Simulation summary

chromium(II) iodide (#4), +4.5% (010) biaxial strain / PBE+D3(BJ) / volume: 33.2 Å³/atom [measured: unstrained CrI2 (Cmc21): volume = 33.43 Å³/atom (diffraction)]
GaAl2BN4 (#121) / AM05 (remark: doubtful: it includes the strain energy of another functional's geometry) / energy relative to the I-4 order: -21.94 meV/atom
Sr2ZrTiO6 (#25) / DFT-PBEsol / calculated smallest direct gap: 2.866 eV
CoNiAl (I4mm) / PET-OMat-S (machine-learned potential) / formation energy: -0.30 eV/atom
BaMgSeTe (#160) / SevenNet-l3i5+D3(BJ) (machine-learned potential) / formation energy: -1.45 eV/atom
PbBi2SnO6 (R32), at 2.5 GPa / DFT-PBEsol / lattice constant a: 6.071 Å / lattice constant c: 15.11 Å / density: 8.677 g/cm³ / mean distance to the nearest neighbour: 2.128 Å / shortest distance from Bi to its first shell of neighbours: 2.228 Å / longest distance from Bi to its first shell of neighbours: 2.447 Å
Se (P3121) / DFT (LDA) / bulk modulus: 46 GPa [measured: bulk modulus = 8.3 GPa (298 K)]
BaSrZr2O6 (#187) / DFT-PBEsol / formation energy: -2.99 eV/atom
Hf2ZrMoN4 (P3m1), -2% biaxial strain in the (0001) plane / DFT-PBEsol / lattice constant a: 2.979 Å / lattice constant c: 11.54 Å / density: 11.23 g/cm³ / mean distance to the nearest neighbour: 2.225 Å / shortest distance from Mo to its first shell of neighbours: 2.184 Å / longest distance from Mo to its first shell of neighbours: 2.217 Å
Sc8AlInN10 (#166), at p = 6 GPa / hybrid DFT (HSE06) / calculated smallest direct gap: 2.321 eV
ZrTiN2 (#166), -1.6% (0001) biaxial strain / DFT-PBE / density of states within about 0.2 eV of the Fermi level: 0.371 states/eV per atom
Li6S2HBr (#5) / DFT (LDA) / calculated band gap: 2.95 eV
SnSiTe (#129) / LAK / density of states within about 0.2 eV of the Fermi level: 0.367 states/eV per atom
HfWO5 (Pm), +2% biaxial strain in the (001) plane / DFT-PBEsol / longest distance from O to its first shell of neighbours: 2.165 Å / strain normal to the (001) plane: -0.735 %
HfSSe (#11), +1.6% axial strain along [001] at fixed cross-section / r2SCAN+rVV10 / energy relative to the unstrained cell: 2.456 meV/atom / uniaxial stress, positive in tension: 2.138 GPa
antimony selenide, ultrathin sheet / PET-OMAD-S (machine-learned potential) / mean in-plane Young's modulus of the sheet: 45.00 N/m
Td-tungsten diselenide / PBE+D3(BJ) / volume: 20.4 Å³/atom [measured: WSe2 (P63/mmc): volume = 20.15 Å³/atom (diffraction)]
Sr2FeO3F (#129), -0.5% (001) biaxial strain / DFT-PBE / largest spin moment on one atom: 3.483 μB / mean in-plane stress, positive in tension: -0.953 GPa
Al3GaP4 (#8), +1.2% uniaxial strain parallel to [010] / DFT-PBEsol / longest distance from Al to its first shell of neighbours: 2.377 Å / mean transverse strain: -0.305 %
zirconium titanate (#119), +1.6% (001) biaxial strain / PET-OMAD-S (machine-learned potential) / energy relative to the unstrained cell: 5.435 meV/atom / mean in-plane stress, positive in tension: 4.301 GPa
MgCuClBr3, ultrathin sheet / WC / density of states within about 0.2 eV of the Fermi level: 0.759 states/eV per atom / largest spin moment on one atom: 0.000 μB
MgZnO2 (P-6m2), -1% biaxial strain in the (10-10) plane / PET-OMAD-S (machine-learned potential) / volume: 11.1 Å³/atom
Ge2TiZrO6 (#123) / r2SCAN+rVV10 / calculated band gap: 1.77 eV
SrCaAl2O6 (#123), at p = 9 GPa / PET-OMat-S (machine-learned potential) / volume: 10.4 Å³/atom